formula	space group	system	functional	volume per atom [Å^3/atom]	lab value
rhombohedral Pb3Mg2S5	R-3m	uniaxial [1-100] strain of -1%	r2SCAN	22.9	-
tetragonal NiAu5	P4/mmm	-	MACE-MPA-0 (machine-learned potential)	16.9	-
orthorhombic Sr2BaS3	Immm	-	r2SCAN	29.5	-
tetragonal MgO	P42/mnm	-	BLYP+D3	12.9	MgO (Fm-3m): volume = 9.31 Å³/atom (296 K, diffraction)
BaCu2Si2N	I4/mmm	-	r2SCAN	16.5	-
In4N2PAs	I-4	-	PBEsol	20.3	-
hexagonal ZnIrLa	P-6m2	uniaxial [1-100] strain of +0.8%	rev-vdW-DF2	22.1	-
orthorhombic Al4Au4Zr3Hf	Imm2	-	MACE-MPA-0 (machine-learned potential)	18.6	-
Nb3Mo2WRu3Ni3	P-1	-	HSE06	14.1	-
orthorhombic Li2KAs	Pmmn	-	r2SCAN	23.2	-
tetragonal AlZnPdRh	P4mm	-	rVV10	14.3	-
tetragonal Ca2OTe	P4/nmm	-	LDA	21.5	-
tetragonal InZrSc2	P4/mmm	-	r2SCAN	23.1	-
tetragonal PtPdTi2Ge2	P-4m2	-	PBEsol	17.1	-
PdCu2	C2/m	-	HSE06	13.1	-
tetragonal SnAuPd	I4mm	-	HSE06	18.1	-
monoclinic NbTaZn4N6	C2	-	HISS	12.3	-
V3Cr2W7	Immm	+1.2% biaxial strain in the (100) plane	r2SCAN	14.6	-
orthorhombic CdHgBeSe3	Imm2	-	PET-OMat-S (machine-learned potential)	25.4	-
tetragonal CdCaGe	P4/nmm	-	PET-OMat-S (machine-learned potential)	24.4	-
rhombohedral Sc2SeS	R-3m	-	r2SCAN	19.0	-
Li2PbGeTe4	I-42m	-	PET-OMat-S (machine-learned potential)	30.5	-
chalcopyrite ZnGeAs2	-	uniaxial [100] strain of -2%	PBEsol	22.2	unstrained ZnGeAs2 (I-42d): volume = 22.40 Å³/atom (diffraction)
rhombohedral ZrMgN2	R-3m	-	r2SCAN+rVV10	11.4	-
BaCdH2O2At2	Cm	-	LDA	23.2	-
tetragonal W3Ta2Mo	P4/mmm	-	PET-MAD-S 1.6 (machine-learned potential)	16.5	-
rhombohedral BaSiO3	R-3m	uniaxial [1-100] strain of -1.5%	r2SCAN+D4	11.6	-
rhombohedral Ga5P4Sb	R3m	under an applied pressure of 4.5 GPa	PET-MAD-S 1.6 (machine-learned potential)	20.6	-
monoclinic LiNa2I3Br6	C2/m	-	PET-OMat-S (machine-learned potential)	37.1	-
orthorhombic Ir6Hf3InMg2	Immm	-	r2SCAN	16.3	-
orthorhombic CoTa	Cmcm	-	HSE06	14.0	-
orthorhombic TiAg2SeTe2	Cmc21	-	r2SCAN	29.4	-